Ge2Hf3 (P4/mbm); r2SCAN; density of states N(E) averaged over approximately E_F ± 0.2 eV 0.598 states/eV per atom
BiSbSe2Te (R3m), sheet, 1 layer; HSE06 (remark: doubtful); E_vac − E_CBM 4.81 eV
ordered InP0.5As0.5 (R3m), point defect In(i)^0, 32-atom simulation cell, with respect to the elemental phases; r2SCAN (remark: doubtful); formation energy E_f 3.41 eV
(100)-oriented alpha-cristobalite O2Si surface, 7.5 Å thick film; r2SCAN+rVV10; surface energy per unit area 0.82 J/m2; vs experiment: O2Si (amorphous): mean surface energy = 0.26 J/m² (296 K, total surface energy (enthalpy), heat of solution)
GeHfO4 (Cmmm); PW91 (remark: doubtful: it includes the strain energy of another functional's geometry); E_form -2.46 eV per atom
In3Sb2P (I-4m2); PBE+D3(BJ) (remark: doubtful: the cell and its end members may not have kept one structure); ΔE_mix vs. F-43m InSb and F-43m InP 42.05 meV per atom
(001)-oriented Al2Cu surface (C2/m), 13.5 Å thick film; r2SCAN+rVV10 (remark: doubtful: it includes the strain energy of another functional's geometry); surface energy per unit area 0.95 J/m2
AlGaIn4N6 (Cm); PBE0@PBE; calculated bandgap energy 2.25 eV
ordered Mg0.75Zn0.25O (Pm-3m), point defect v(Zn)^0, 32-atom simulation cell, with respect to the elemental phases; r2SCAN+D3(BJ) (remark: doubtful: it includes the strain energy of another functional's geometry); formation energy E_f 4.53 eV
Al3PSb2 (Cmc2_1); SCAN (remark: doubtful: it includes the strain energy of another functional's geometry); E_form -0.36 eV per atom
GeSb2Te4 (R3m), nanosheet, 2-layer slab; rev-vdW-DF2 (remark: doubtful); E_vac − E_F 5.30 eV
AgFeGa4Se8 (P1), point defect As(Se) (site 2 of 4), 1 out of 16; PBE; lattice parameter along the a axis 5.463 Å; unit-cell edge length b 7.066 Å; cell length c 10.47 Å; average distance from the dopant site to its 3 nearest neighbors 2.464 Å; per-atom volume change ΔV/V_0 -0.711 %
(100)-oriented GeSi3Sn2 surface (Imm2), H-capped slab of thickness 4.1 Å; PET-MAD-S 1.6 (machine-learned potential); surface energy γ relative to the bulk crystal and gas-phase H2 0.346 J/m2
BiS4V (P-6m2), point defect Pb(Bi), 1 out of 4; PBE+D3(BJ); substitutional energy 0.29 eV
ordered Hf0.5Zr0.5O2 (P2_1), point defect v(Hf)^0, cell size N_atoms = 24; PBEsol; mean outward NN displacement Δr around the defect 0.224 Å; maximum host-atom displacement 0.827 Å
AgBaBi (P6_3/mmc); r2SCAN+D3(BJ); E_form -0.78 eV per atom
Mn2O4Sr (C2/c), point defect v(Sr)^0, cell size N_atoms = 28; r2SCAN; net spin magnetization integrated over the cell 0.000 μB; largest atomic spin magnetic moment 3.095 μB
Nb2C (Pnma); PBEsol; calculated bandgap energy 0.00 eV; vs experiment: NbC0.5 (alloy, orthorhombic): band gap = 0 eV (a metal, no gap)
InGaAsSb (P3m1), Pb substituting for Ga, 1 in 9; PBE; substitutional energy 0.66 eV
ordered AlP0.75As0.25 (Amm2), point defect C(As), biaxial ε_∥ = -1.2% on (001), doping level 1/4; PBE (remark: doubtful: it includes the strain energy of another functional's geometry); substitutional energy 1.73 eV
Ta3Mo3N4 (P4mm); revPBE; density of states N(E) averaged over approximately E_F ± 0.4 eV 0.352 states/eV per atom
Al7P6As (Cm), neutral Al vacancy (site 4 of 7), 42-atom cell; HSE06; calculated maximum gap around the Fermi energy 1.028 eV; calculated HOMO-LUMO energy gap ΔE_HL 0.461 eV; largest atomic spin magnetic moment 0.274 μB
CNTi2 (P4/mmm); PBE; density of states N(E) averaged over approximately E_F ± 0.4 eV 0.304 states/eV per atom
(100)-oriented ordered Ga0.2Al0.8P surface (Imm2), 7.7 Å thick film; r2SCAN; calculated minimum direct energy gap 1.736 eV
As2Ni (Fm-3m); LDA; V/N 16.0 Å^3/atom; vs experiment: As2Ni (Pnnm): volume = 16.29 Å³/atom (diffraction)
(010)-oriented AlAs4GaIn2 surface (Cm), 6.2 Å thick film; PBEsol; E_vac − E_CBM 4.75 eV
(100)-oriented NiPd surface (Pmmn), 9.4 Å thick film; vdW-DF-cx; net spin moment 0.52 μB per atom
HgCd2S2Se (P3m1), (11-20) surface, 8.4 Å film; PBEsol; valence band maximum below the vacuum level 5.75 eV
(0001)-oriented C40 NbSi2 surface, 8.8 Å thick film; PBEsol; average nearest-neighbor distance 2.562 Å; separation of the film's two opposite outermost atomic planes 6.596 Å; smallest interatomic separation 2.539 Å
ordered Zr0.5Ti0.5O2 (P2_1/m), point defect v(O)^0 (site 3 of 4), 24-atom simulation cell, with respect to the elemental phases; PBE (remark: doubtful: it includes the strain energy of another functional's geometry); formation energy E_f 5.04 eV
WN (P63mc), (10-10) surface, 5.0 Å film; AM05 (remark: doubtful: it includes the strain energy of another functional's geometry); surface energy per unit area 1.43 J/m2
(010)-oriented ordered Ge0.5Sn0.5O2 surface (Cmmm), 10.0 Å thick film; HSE06@PBE; valence band maximum below the vacuum level 8.46 eV